[r2SCAN] Ta4GeC3 (space group P-43m): theoretical energy gap = 0.00 eV
[PBE] Nb2Mo2Se5S (space group Pm), +2.4% biaxial strain in the (001) plane: theoretical energy gap = 0.00 eV
[LDA] CoCu2Al6 (space group I4/mmm), at a pressure of 3 GPa: theoretical energy gap = 0.00 eV
[HSE06] rock-salt cesium bromide (space group Fm-3m): theoretical energy gap = 5.50 eV [expt.: CsBr (CsCl type, Pm-3m): band gap 7.3 eV (mostly low-temperature values)]
[HSE06] lead indium niobate (Pb2InNbO6) (space group Amm2), -2% (100) biaxial strain: theoretical energy gap = 4.08 eV
[HSE06@PBE] Li6PAs (space group P-6m2), +4.5% (10-10) biaxial strain: theoretical energy gap = 1.25 eV
[r2SCAN+SOC] AuCu3-type LaPb3, +2% (001) biaxial strain: theoretical energy gap = 0.00 eV [expt.: unstrained LaPb3 (Pm-3m): band gap 0 eV (a metal, no gap)]
[r2SCANh] alpha-GaPO4 (space group P3121): theoretical energy gap = 6.04 eV [expt.: band gap 7.1 eV]